Calculated properties

GdCuO2 in P63/mmc by hybrid DFT (HSE06) -> directionally averaged hole effective mass (harmonic mean) 3.033 m0, GH 35.20 GPa, polycrystalline Young's modulus (Hill) 96.19 GPa, elastic modulus C11 183.7 GPa, elastic modulus C12 66.73 GPa, elastic modulus C13 84.73 GPa
Sr2SSe in P4/mmm, -0.75% biaxial strain in the (110) plane by DFT (r2SCAN) -> lattice constant a 4.349 Å, unit-cell edge length c 6.120 Å, crystallographic density Dx 4.107 g/cm^3, mean NN distance 3.060 Å, smallest first-neighbour distance of sulfur 3.060 Å, longest S bond length in the first coordination shell 3.090 Å
BiSc2Se in R-3m, #166 by PET-MAD-S 1.6 (machine-learned potential) (remark: without LO-TO splitting) -> highest Γ-point phonon frequency 213 cm⁻¹
rock-salt TiC, +1% axial strain in the [110] direction by hybrid DFT (HSE06) (remark: without LO-TO splitting) -> highest Γ-point phonon frequency 530 cm⁻¹
GaPSSe3 in P1, #1 by DFT (r2SCAN) -> ΔEf -0.4 eV per atom
W2CuGa in Pmmm by MS2 -> calculated band-gap energy 0.0 eV
Co2FeSi in Fm-3m, -3.6% uniaxial strain along [001], other dimensions held by LAK -> net spin moment 1.5 μB per atom [lab value: unstrained Co2FeSi (L2_1 Heusler, Fm-3m): saturation moment per atom 1.492 μB (5 K, SQUID magnetometry)]
Mg4InGaP2N8 in Pm by DFT-PBEsol (remark: without LO-TO splitting) -> highest Γ-point phonon frequency 920 cm⁻¹
SiO2 in I4_1/amd, #141 by hybrid DFT (HSE06) -> calculated band-gap energy 8.4 eV [lab value: SiO2 (quartz, P3121): band gap 9.0 eV (approximate)]
SnInCuTe3Se in P1, #1 by DFT (r2SCAN) -> calculated smallest direct gap 0.587 eV
AlCuNi2 in Fm-3m, #225 by EAM (force field) -> GH 30.53 GPa, polycrystalline Young's modulus (Hill) 82.62 GPa, relative energy E_rel (reference: P4/mmm structure) 21.45 meV/atom, isotropic Poisson ratio (VRH) 0.353
Sb3Se2 in R-3m, #166 by DFT (r2SCAN) -> lattice constant a 4.102 Å, unit-cell edge length c 29.33 Å, crystallographic density Dx 6.099 g/cm^3, mean NN distance 2.871 Å, smallest first-neighbour distance of selenium 2.876 Å, longest Se bond length in the first coordination shell 3.408 Å
AgZn2Lu3Li3 in P-62m, #189 by hybrid DFT (HSE06) -> calculated band-gap energy 0.0 eV
Cs3BO3 in P6_3/m, #176 by DFT-PBEsol -> Debye temperature from elastic constants 118.3 K
HgRb2GeSe4 in I-42m, #121, biaxially strained by -0.5% in the (100) plane by DFT-PBEsol -> static relative permittivity 10
Hf3CO2 in Immm, -2% biaxial strain in the (001) plane by CHGNet 0.3.0 (machine-learned potential) -> elastic strain energy 10.51 meV/atom, average in-plane stress (σxx + σyy)/2 (tensile > 0) -6.825 GPa